r2SCAN run on NbMo₅Pt₂ (space group P4̄m2) finished: unit-cell edge length a = 5.007 Å, cell parameter along the c axis = 5.034 Å
r2SCAN run on HZn₂BO₄ (space group P2₁) finished: unit-cell edge length a = 5.669 Å, lattice constant b = 4.921 Å, cell parameter along the c axis = 6.806 Å [lab value: a = 5.731, b = 4.952, c = 6.881 Å (single crystal, 293 K, single-crystal X-ray diffraction, on the paper's own axes)]
r2SCAN run on VB3 (space group C2/m) finished: unit-cell edge length a = 7.588 Å, lattice constant b = 2.942 Å, cell parameter along the c axis = 5.890 Å, crystallographic density D_x = 4.492 g/cc, avg. NN distance r_NN = 1.843 Å, conventional unit cell angle β = 110.3 deg
HSE06 run on Sr₂ZrO₄ (space group Pbam) finished: unit-cell edge length a = 6.036 Å, lattice constant b = 10.26 Å, cell parameter along the c axis = 3.370 Å, crystallographic density D_x = 5.257 g/cc, avg. NN distance r_NN = 2.214 Å, minimum atomic pair distance r_min = 2.062 Å